Crystal  Symmetry  System  Theory  Remark  Result  lab value
Hf2Sn2S7Te  Cm  at 6 GPa  rev-vdW-DF2  -  computed band-gap energy 0.00 eV  -
Se1 Te1 Zn2  R3m  -  Stillinger-Weber (force field)  -  mean atomic volume 25.6 Å^3/atom  -
CSi7  R3  +1.6% biaxial strain in the (0001) plane, other dimensions held  DFT-PBE  -  near-Fermi-level density of states (DOS, window half-width ≈ 0.2 eV) 0.115 states/eV per atom; strain energy 5.590 meV atom⁻¹; mean in-plane normal stress in the tension-positive convention 3.379 GPa  -
Ba2TiRuO6  P4/mmm  +1.5% biaxial strain in the (100) plane, other dimensions held  rSCAN  -  near-Fermi-level density of states (DOS, window half-width ≈ 0.2 eV) 0.426 states/eV per atom  -
Mg1 O8 W2 Zn1  P2  -  DFT-PBEsol  doubtful  reciprocal of the direction-averaged inverse hole effective mass 2.335 m_0  -
Co1 Te2  P-3m1  -  SevenNet-l3i5 (machine-learned potential)  doubtful: it includes the strain energy of another functional's geometry  ΔEf -0.24 eV/atom  Co1 Te2 (Pnnm): formation enthalpy = -19.5 kcal/mol (measured at 603-723 K, corrected to 298 K with estimated heat capacity change, emf cell)
Mn1 O8 Sn1 Ta2  C2/m  +2.4% biaxial strain in the (100) plane, other dimensions held  DFT-PBE  -  computed band-gap energy 1.29 eV  -
Hf1 O4 Ti1  C2/m  -  PET-OMat-S (machine-learned potential)  -  lowest ω_opt(Γ) (< 0 if imaginary) -127.9 cm-1  -
Cl3 Cs2 I3 Pb2  P-4m2  -  PET-MAD-S 1.6 (machine-learned potential)  -  lowest ω_opt(Γ) (< 0 if imaginary) -71.14 cm-1  -
Ga1 In2 Sb3  Imm2  -  rev-vdW-DF2  -  computed band-gap energy 0.00 eV  -
As1 Ga2 Sb1  R3m  +3% uniaxial strain along [0001]  DFT (r2SCAN)  -  mean atomic volume 26.3 Å^3/atom  -
LiHTa2O6  R3  -  DFT-PBE  -  ΔEf -2.29 eV/atom  -
Ni1 Pt1  R-3m  +2.4% uniaxial strain along [0001], other dimensions held  DFT (LDA)  -  near-Fermi-level density of states (DOS, window half-width ≈ 0.2 eV) 1.641 states/eV per atom; average electron speed at the Fermi level 3.179 10⁵ m/s; DOS spin polarization near EF -61.47 %; maximum local spin moment 0.740 μ_B  unstrained Ni0.5Pt0.5 (alloy, Fm-3m): ordered moment = 0.28 μB (for Ni, magnetic diffuse neutron scattering)
HgSO4  F-43m  -  MACE-MPA-0 (machine-learned potential)  -  mean atomic volume 26.3 Å^3/atom  HgSO4 (Pmn21): volume = 12.65 Å³/atom (diffraction)
Al1 Co1 Mn1 Nb1  F-43m  -  SevenNet-0 (machine-learned potential)  -  mean atomic volume 13.4 Å^3/atom  -
NbSiC2  P3m1  -  DFT-PBEsol  -  near-Fermi-level density of states (DOS, window half-width ≈ 0.2 eV) 0.589 states/eV per atom; average electron speed at the Fermi level 3.033 10⁵ m/s  -
Ge1 Si2 Sn1  Pmm2  -0.8% biaxial strain in the (001) plane  DFT-PBE  -  strain energy 1.284 meV atom⁻¹; mean in-plane normal stress in the tension-positive convention -0.975 GPa  -
Ga4 S3 Se1  -  two-dimensional structure  DFT-PBEsol  -  CBM effective mass 0.20 m_0  -
Al3 Ga2 N6 Sc1  Cm  -  PET-MAD-S 1.6 (machine-learned potential)  without LO-TO splitting  highest phonon wavenumber at q = 0 (without LO–TO splitting) 775 cm-1  -
AlBNAs  Pmm2  -  DFT (r2SCAN)  -  near-Fermi-level density of states (DOS, window half-width ≈ 0.2 eV) 0.193 states/eV per atom; average electron speed at the Fermi level 8.619 10⁵ m/s  -
Ga2 Se1 Te3 Tl2  Pma2  -  WC  doubtful: the gap is so narrow that the bands may be crossed or inverted  computed band-gap energy 0.09 eV  -
fct CoPt  -  -  DFT (r2SCAN)  -  near-Fermi-level density of states (DOS, window half-width ≈ 0.2 eV) 0.736 states/eV per atom; average electron speed at the Fermi level 4.694 10⁵ m/s; DOS spin polarization near EF -59.60 %; maximum local spin moment 2.139 μ_B  ordered moment = 1.7 μB (for Co, on a powder)
O3 S1 Zr2  Pmm2  on the lattice of Zr2O3Se  HSE06@PBE  -  computed minimum direct band gap 3.413 eV  -
Al1 Ga1 In1 N3  P3m1  -  DFT (LDA)  doubtful: it includes the strain energy of another functional's geometry  ΔEf -0.98 eV/atom  -